{"compound": "SrYGa", "space_group": "P4/nmm, #129", "method": "r2SCAN", "volume per atom [Å^3/atom]": 33}
{"compound": "Zn3Ga2O6", "space_group": "R3m, #160", "method": "r2SCAN", "volume per atom [Å^3/atom]": 11}
{"compound": "YAg3Ge", "space_group": "P4mm, #99", "method": "r2SCAN", "volume per atom [Å^3/atom]": 20}
{"compound": "rock-salt PbTe", "space_group": "Fm-3m", "system": "+0.75% uniaxial strain along [110]", "method": "N12", "volume per atom [Å^3/atom]": 34, "experiment": "unstrained PbTe (Fm-3m): volume 33.36 Å³/atom (120 K, diffraction)"}